Formula  Space group  Case  Theory  Remark  Computed band gap [eV]  experimental value
Pd₂PtCo₃O₆  C2/m  -  DFT-PBE  -  0.00  -
SrAl₂HfO₆  R32  under an applied pressure of 12 GPa  PBE0  -  6.28  -
Hf₂ZrSe₆  P3̄1m  under an applied pressure of 3 GPa  PBE+D3(BJ)  -  0.00  -
GeSi₅N₈  R3̄m  biaxially strained by -3% in the (0001) plane  DFT (LDA)  -  2.53  -
fergusonite yttrium niobate  C2/c  +2.25% [001] uniaxial strain  HSE06@PBE  -  5.63  unstrained YNbO4 (C2/c): band gap 4.1 eV (powder, absorption edge and luminescence excitation)
MgGa₂GeN₄  Pmm2  biaxially strained by -1% in the (001) plane  HSE06@PBE  -  2.35  -
sodium manganese dioxide  P1̄  +1% [001] uniaxial strain  DFT (r2SCAN)  -  2.20  -
PbGeC2  P-4m2  +1% uniaxial strain along [110]  HSE06@PBE  -  1.09  -
monoclinic GaAlO₃  C2/m  -  HSE06@PBE  -  5.16  GaAlO3 (alloy, R-3c): band gap 6.45 eV (film, XPS energy-loss onset)
MgZn2O3  P3m1  -  WC  -  1.14  MgZn2O3 (alloy, P63mc): band gap 3.99 eV (film, optical transmission)
CsHgBr₃  Pm3̄m  under an applied pressure of 0.5 GPa  DFT-PBE  -  0.00  CsHgBr3 (trigonal noncentrosymmetric, P32) at ambient pressure: band gap 3.0 eV (powder, UV-vis diffuse reflectance)
SrSnGe₂  P4/mmm  under an applied pressure of 0.5 GPa  r2SCAN+D3(BJ)  -  0.00  -
In₄SeS₃  P3m1  -  HSE06@PBE  -  1.35  -
ScGaAlN₃  P3m1  -  DFT (LDA)  -  2.62  -
WMoS4  Pm  -  DFT-PBE  -  0.85  WMoS4 (alloy, P63/mmc): band gap 1.4 eV (photoluminescence at ambient conditions)
SnSiO₄  P2  biaxially strained by +2% in the (001) plane  HSE06@PBE  -  4.43  -
InAlAsP  Pmm2  uniaxial ε_[100] = +2%, ε⊥ = 0  PBE0@PBE  -  2.18  -
wolframite-type magnesium tungstate  P2/c  biaxially strained by +0.8% in the (100) plane  PBE0@PBE  -  5.82  unstrained MgWO4 (wolframite, monoclinic, P2/c): band gap 4.06 eV
Rb₄AsF  R3̄m  -  DFT-PBE  doubtful: so small a gap may close between the k-points  0.08  -
TiTaSiGe  Pmm2  -  DFT (LDA)  -  0.00  -
zinc sulfide  P6₄22  -  GW (G0W0@PBE)  -  2.67  ZnS (sphalerite, F-43m): band gap 3.54 eV (298 K)
barium calcium tungstate  I4/m  -  HSE06@PBE  -  4.71  band gap 3.6 eV (powder, diffuse reflectance)
Zr₃Si₅C₈  P3m1  +2% [0001] uniaxial strain  hybrid DFT (HSE06)  -  1.44  -
MgZnO2  P3m1  -  HSE06@PBE  -  3.23  MgZnO2 (alloy, P63mc): band gap 4.5 eV (film)